DFT results

According to LDA, MnAl3 (Pm-3m) has a magnetization M of 0.45 μ_B/atom.

At the GGA-PBE level, Ta3IrNi2 (Pmma) shows a magnetization M of 0.00 μ_B/atom.

According to r²SCAN, PbV3O4F6 (Fm-3m) has a magnetization M of 0.21 μ_B/atom.

At the GGA-PBE level, IrRh2Co9 (P-62m) shows a magnetization M of 1.41 μ_B/atom.

According to GGA-PBE, TaV6Sn6 (P6/mmm) has a magnetization M of 0.00 μ_B/atom.

At the GGA-PBEsol level, BaCoNiAs2 (I-4m2) (remark: doubtful) shows a magnetization M of 0.14 μ_B/atom.

According to r²SCAN, NaLi3Mn2F12 (P-3) has a magnetization M of 0.33 μ_B/atom.

According to GGA-PBE, ThCr2Si2-type LaCo2P2 (spins ferromagnetic) has a magnetization M of 0.23 μ_B/atom. Measurements on LaCo2P2 (I4/mmm) find a saturation moment per atom of 0.16 μB.

According to LDA, NbCo (Pm-3m) has a magnetization M of 0.00 μ_B/atom.

At the LDA level, MnFe2Pd4Ni5 (Pmm2) (-1% biaxial strain in the (001) plane) shows a magnetization M of 1.15 μ_B/atom.

At the GGA-PBEsol level, a sheet of VTeSe shows a magnetization M of 0.28 μ_B/atom.

At the LDA level, MnFePd3Ni3 (P2/m) shows a magnetization M of 1.16 μ_B/atom.

At the r²SCAN level, Bi2Mn2Fe2O9 (P2_1/c) shows a magnetization M of 0.00 μ_B/atom.

According to GGA-PBEsol, MnFePt2 (P2/m) (on the lattice of MnFeCo2) has a magnetization M of 1.26 μ_B/atom.

At the r²SCAN level, Ba2MnSeO6 (R-3m) shows a magnetization M of 0.00 μ_B/atom.

According to GGA-PBE, Cu2MnGaSe4 (I-4) (-0.8% biaxial strain in the (001) plane) has a magnetization M of 0.50 μ_B/atom.

According to optB88-vdW, Ti2Mo2CN3 (P3m1) (remark: doubtful) has a magnetization M of 0.12 μ_B/atom.

At the PBE+U level, Ba3Co2Ge4O14 (C2) shows a magnetization M of 0.00 μ_B/atom.

According to PBE+U, Cu2MnAlO5 (P6_3/mmc) has a magnetization M of 0.22 μ_B/atom.

At the HSE level, VO2(B) (C2/m) (-1% biaxial strain in the (100) plane) shows a magnetization M of 0.33 μ_B/atom.

At the LAK level, pyrophanite (manganese metatitanate) (R-3) shows a magnetization M of 0.00 μ_B/atom.

At the GGA-PBEsol level, Pt5CoSi2Ge (Pm) (+1% biaxial strain in the (001) plane) shows a magnetization M of 0.06 μ_B/atom.

At the LDA level, HfCrSb2 (P-3m1) shows a magnetization M of 0.00 μ_B/atom.

According to GGA-PBE, γ′-Fe3PdN (-2.4% biaxial strain in the (001) plane) has a magnetization M of 1.60 μ_B/atom.

At the LAK level, manganese silicon nitride (Pna2_1) (+0.5% biaxial strain in the (010) plane) shows a magnetization M of 0.00 μ_B/atom.

At the r²SCAN level, CuAu-I-type MnNi (at 6 GPa) shows a magnetization M of 0.00 μ_B/atom.

According to PBEsol+U, CrNbO4 (Cmmm) (spins alternating (110) planes) has a magnetization M of 0.00 μ_B/atom.

According to GGA-PBEsol, MnAg2Sn (Fm-3m) has a magnetization M of 1.03 μ_B/atom.

According to PBE+D3(BJ), Hf3VS8 (P2/m) (+2% uniaxial strain along [010]) has a magnetization M of 0.09 μ_B/atom.

According to GGA-PBE, Sr2FeNiO6 (P4/mmm) (+1.12% shear strain between [001] and [100]) (remark: doubtful) has a magnetization M of 0.38 μ_B/atom. In experiments on unstrained SrFe0.5Ni0.5O3 (alloy, Pm-3m), the saturation moment per atom is 0.36 μB (5 K, SQUID magnetometry).

According to r²SCAN, Ba2RuSnO6 (C2/m) (on the lattice of Sr2RuSnO6) has a magnetization M of 0.20 μ_B/atom.

At the vdW-DF-C09 level, cubic Mn3Ga (Fm-3m) (remark: not the ground state) shows a magnetization M of 0.65 μ_B/atom. When Mn3Ga (cubic D0_3, Fm-3m) is measured, the saturation moment per atom is 0.133 μB (film, 300 K, on V-buffered MgO, possible atomic disorder).